Simulation summary

ordered Pb$_{2}$Si$_{0.5}$Ge$_{2.5}$ [Cm, No. 8] was studied in r²SCAN+SOC, where its volume equals 29.1 Å³ per atom.
Within PET-OMAD-S (machine-learned potential), Sr$_{4}$SnAs (strontium tin arsenide) [Cmcm, No. 63] is found to have a volume of 34.4 Å³ per atom.
BaY2S3 [P-3m1] was studied in SevenNet-l3i5 (machine-learned potential), where its volume equals 24.4 Å³ per atom.
K3F2Cl [P-3m1] was studied in r2SCAN, where its volume equals 22.3 Å³ per atom.
BaPtSn [P-6m2] was studied in MS-PBEl, where its volume equals 30.2 Å³ per atom.
intermetallic CdY$_{2}$Ag [P4/mmm, No. 123] (-1.2% (001) biaxial strain) was studied in HISS, where its volume equals 25.1 Å³ per atom.
Within r²SCAN+rVV10+SOC, CdPb2As2 [R-3m] is found to have a volume of 26.3 Å³ per atom.
CaAl$_{2}$Se$_{4}$ (calcium aluminum selenide) [Cccm, No. 66] was studied in PET-OMAD-S (machine-learned potential), where its volume equals 24.4 Å³ per atom.
Within HSE06, spinel In$_{2}$CdO$_{4}$ [Fd$\bar{3}$m, No. 227] (+1.2% (111) biaxial strain) is found to have a volume of 14.0 Å³ per atom. As measured, unstrained In2CdO4 (Fd-3m) has a volume of 13.75 Å³/atom (diffraction).
TiWCN [R3m, No. 160] (P = 7.5 GPa) was studied in HSE06, where its volume equals 9.7 Å³ per atom.
tetragonal ZrSrO$_{3}$ [I4/mcm, No. 140] was studied in MACE-MPA-0 (machine-learned potential), where its volume equals 14.4 Å³ per atom. Experimentally, ZrSrO3 (Pnma) has a volume of 13.79 Å³/atom (diffraction).
Within HSE06, wurtzite GaN [P63mc] is found to have a volume of 11.4 Å³ per atom. As measured, GaN (P63mc) has a volume of 11.52 Å³/atom (diffraction).
ordered Hf$_{2.5}$Zr$_{0.5}$GaN [Amm2, No. 38] was studied in r2SCAN, where its volume equals 16.5 Å³ per atom.
Within AM05, intermetallic TiAgAu [I4mm, No. 107] is found to have a volume of 16.3 Å³ per atom.
Within LDA, intermetallic HfPtNiGa [P$\bar{6}$m2, No. 187] is found to have a volume of 15.1 Å³ per atom.
Within HISS, CsLaS$_{2}$ (cesium lanthanum sulfide) [R3m, No. 160] is found to have a volume of 32.6 Å³ per atom.